Crystal	Space group	System	Functional	Remark	Calculated bandgap [eV]	lab value
In3AlP4	R3m	on the lattice of In3AlAs4	GGA-PBE	-	0.19	In3AlP4 (alloy, P63mc): band gap = 2.05 eV (nanostructure, 300 K, cathodoluminescence)
Mn₆AuGaC₂	P4/mmm, no. 123	(100)-plane biaxial strain: +1%	WC	-	0.00	-
MgCdO2	P3m1	on the lattice of MgZnO2	HSEsol	-	2.33	-
AgCuF4	P21/c	+3.6% shear strain between [001] and [010]	PBEsol+D3	doubtful: it relaxed to a cell whose proportions differ from the given one's by over 8%	0.00	-
Sc₂InGaO₆	P6̄m2, no. 187	-	HSE	-	3.98	-
VGeSi	Fdd2, no. 43	-	GGA-PBEsol	-	0.00	-
LiAg3	P63/mmc	+1% biaxial strain in the (0001) plane	PBE+D3(BJ)-ATM	-	0.00	-
Ga₂AlN₃	Imm2, no. 44	-	HSE06@PBE	-	3.80	Ga2AlN3 (alloy, P63mc): band gap = 4.09 eV (film, photoluminescence peak)
PtCu₆	R3̄m, no. 166	(0001)-plane biaxial strain: -1%	WC	-	0.00	-
Ge₇Si₅	Cm, no. 8	-	HSE06@PBE	-	1.06	-
Sr₂ZrTiO₆	I4/m, no. 87	6 GPa	PW91	-	2.85	-
Fe₃NiB₂	Fmm2, no. 42	(001)-plane biaxial strain: -2%	GGA-PBEsol	-	0.00	-
MgCd₅S₃Te₃	Pm, no. 6	(001)-plane biaxial strain: +1.2%	GGA-PBE	-	0.63	-
TiVGe₂	Pmmm, no. 47	-	r²SCAN	-	0.00	-
Co₃Pd₂Ni₂	R3m, no. 160	(0001)-plane biaxial strain: +1.6%	r²SCAN	-	0.00	-
InGa₂As₃	Imm2, no. 44	0.5 GPa	HSE	-	1.00	-